Simulation summary

When CuIn₂AsS₂ [I-4m2] (temperature: 300) is calculated with HSE06, the κ_L along c at 300 K (HSE06, phonon BTE) is 5.64 W/m·K.
When TiMo(PO₄)₃ [R-3] is calculated with Meep, on r²SCAN with the gap of HSE06, the metalens zone efficiency at 633 nm is 14 %.
When AlSiCN [P3m1] is calculated with r²SCAN, the D_calc is 3.24 g/cm^3, the decomposition energy (negative if stable) is 38 meV/atom and the cohesive energy is 6.09 eV per atom.
We ran r²SCAN on Nb₂S [P4/nmm] and found that its electrical resistivity of a square nanowire 8 nm wide at 300 K (r2SCAN) is 70.2 uOhm cm.
When Ag₄CdIn(311) surface [F-43m] is calculated with r²SCAN (remark: perhaps lowered by a distortion), the surface energy per unit area is 0.67 J/m2.
We ran r²SCAN on rhombohedral FeF3 [R-3c] and found that its atomic volume is 12.8 Å^3/atom. When it is measured, the volume is 12.98 Å³/atom (diffraction).
We ran r²SCAN on CuSbS [Pnma] (remark: without scattering by electrons) and found that its a-axis lattice thermal conductivity at 300 K (r2SCAN, phonon BTE) is 3.56 W/m·K, its lattice thermal conductivity along the b axis at 300 K (BTE, r2SCAN) is 6.13 W/m·K, its lattice contribution to the c-axis thermal conductivity at 300 K from Boltzmann transport theory at the r2SCAN level is 3.29 W/m·K, its isotopically pure average lattice thermal conductivity at 300 K (r2SCAN, BTE) is 4.35 W/m·K and its r2SCAN Boltzmann-transport lattice thermal conductivity κ_l along the best-conducting direction at 300 K is 6.13 W/m·K.
We ran r²SCAN, with independent particles on V₃Fe₃C [Fd-3m] and found that its film extinction coefficient at 193 nm is 2.32 and its optical constant n of the film at a wavelength of 193 nm is 1.39.
When YPtSn [Pnma] is calculated with r²SCAN, the atomic volume is 21.8 Å^3/atom.
We ran r²SCAN on Ca3Co2O6 [R-3c] and found that its formation energy from the elements is -2.37 eV per atom.
When the (2-1-12) surface of Pt7Au2 [P-31m] is calculated with r²SCAN+rVV10, the E_vac − E_F is 5.49 eV.
We ran r²SCAN on the (100) surface of BiIrO4 [P21/c] and found that its surface energy per unit area is 0.49 J/m2.